Computed values

Within r2SCAN, Ga substituting for Al (10-fold site) in LaFe4Al8 [C2/m] (1 in 16) is found to have a near-Fermi-level density of states (DOS, window half-width ≈ 0.4 eV) of 0.498 states/eV per atom, a near-E_F spin polarization of -42.27 %, a total magnetization of the cell of 14.07 Bohr magnetons and a largest local magnetic moment (spin contribution) of 2.022 Bohr magnetons.
Within r²SCAN+D3(BJ), Ag-site Bi (site 1 of 2) in orthorhombic Ag3PS4 (silver thiophosphate) [#31] (sublattice concentration 1/12) is found to have a computed widest gap in the density of states around E_F of 1.518 eV and a computed energy of the lowest unoccupied state relative to the highest occupied state of 1.518 eV. When undoped Ag3PS4 (Pmn21) is measured, the band gap is 2.43 eV (powder, diffuse reflectance).
Within r2SCAN, tetragonal Sr2TiPd3As4 [#115] is found to have a formation energy from the elements of -0.93 eV/atom.
Within MS2, In4B4P2Sb3As3 [Fmm2] is found to have a near-Fermi-level density of states (DOS, window half-width ≈ 0.4 eV) of 0.067 states/eV per atom.
The (110) surface plane of tetragonal Mg2ScZn [#99] (film thickness 13.3 Å) was studied in PBEsol, where its γ_surf equals 1.00 J/m^2.
Within r2SCAN, a neutral C vacancy (next to 6 Nb) in HfNbCN [P3m1] (32-atom cell) is found to have a near-Fermi-level density of states (DOS, window half-width ≈ 0.4 eV) of 0.351 states/eV per atom.
Within r2SCAN, orthorhombic Co6PdPt3Ni6 [#42] is found to have a formation energy from the elements of -0.08 eV/atom.
Within HSE06, tetragonal Nb5WMn4 [#123] is found to have a near-Fermi-level density of states (DOS, window half-width ≈ 0.2 eV) of 0.383 states/eV per atom.
Within EAM (force field), rhombohedral PtAg3 [#166] (remark: without LO-TO splitting) is found to have a highest phonon wavenumber at q = 0 (without LO–TO splitting) of 178 cm^-1.
Within HSE03, the (0001) surface of CaMg3Cu3 [P63/m] (8.4 Å film) (remark: doubtful: it includes the strain energy of another functional's geometry) is found to have a γ_surf of 0.79 J/m^2.
The (111) surface plane of vacancy-ordered double perovskite rubidium hexachlorozirconate (film thickness 17.5 Å) was studied in sX-LDA (remark: doubtful: it includes the strain energy of another functional's geometry), where its γ_surf equals 0.08 J/m^2.
Within r2SCAN, monoclinic Nb3C2 [#12] is found to have a near-Fermi-level density of states (DOS, window half-width ≈ 0.4 eV) of 0.382 states/eV per atom.